compound & symmetry & system & method & remark & largest spin moment on one atom [μB] & experiment \\
\hline
CdCl2-type CoCl2 & R-3m, No. 166 & atomically thin sheet, 5 layers & rVV10 & - & 2.507 & - \\
Sr2RuPbO6 & C2/m, No. 12 & - & GGA-PBE & doubtful & 1.031 & - \\
FePd5 & Cm & - & GGA-PBEsol & - & 3.205 & - \\
Sb2SeTe2 & - & neutral Sb vacancy in a sheet, 35-atom cell & GGA-PBEsol & - & 0.055 & - \\
FeOCl & P2/c, No. 13 & - & rev-vdW-DF2 & - & 3.552 & - \\
CaNi2O4 & I41/a, No. 88 & - & mBJ & - & 1.107 & - \\
ilmenite-type NiTiO3 & - & (10-11) surface plane, 8.4 Å film & GGA-PBE & - & 1.523 & - \\
ZrO2 & P42/nmc & Ta substituting for Zr, 25% Ta & GGA-PBE & doubtful & 0.584 & - \\
Ba2Mn2OSe2F2 & I4/mmm, No. 139 & (100) surface plane, 4.2 Å film & GGA-PBEsol & - & 3.898 & - \\
brucite-type H2MnO2 & - & atomically thin sheet, 2 layers & HSE06 & not the ground state & 4.609 & - \\
VCl3 & R-3 & - & r2SCAN+rVV10 & - & 1.863 & - \\
Ni2Cu3 & R-3m, No. 166 & - & r²SCAN & doubtful & 0.368 & - \\
TiBrCl & P4/nmm, No. 129 & (100) surface plane, 8.8 Å film & LDA & - & 1.415 & - \\
NbV2SnO8 & Immm, No. 71 & - & HSE06 & - & 1.497 & - \\
NiClI & R3m, No. 160 & atomically thin sheet, 1 layer & HSE06 & - & 1.555 & - \\
Cs2CuF6 & Fm-3m, No. 225 & - & LDA & - & 0.491 & - \\
rock-salt BaS & Fm-3m & As substituting for S, 1 in 16 & GGA-PBE & - & 0.815 & - \\
In6Al12CN17 & Cm & - & PBE+D3(BJ) & - & 0.391 & - \\
LiNO3 & R-3c & neutral N-on-Li antisite, 40-atom cell & GGA-PBEsol & doubtful & 1.345 & - \\
ordered Sc0.5Al0.5N & P3m1, No. 156 & point defect C_N (next to 3 Al and 1 Sc), 1 in 18 & LDA & - & 0.493 & - \\
Li4SbVO6 & C2, No. 5 & - & GGA-PBE & - & 1.412 & - \\
CuV2O6 & P-1, No. 2 & - & PBEsol+U & - & 0.652 & ordered moment = 0.7 μB (triclinic, for Cu, 0 K, powder neutron diffraction with NMR extrapolation) \\
ordered Sn0.5Si0.5O2 & I-4, No. 82 & point defect F_O, 12.5% F & GGA-PBEsol & doubtful & 0.138 & - \\
Ga5AlN6 & Cm, No. 8 & neutral point defect V_Ga (site 4 of 5), 24-atom cell & GGA-PBE & - & 0.517 & - \\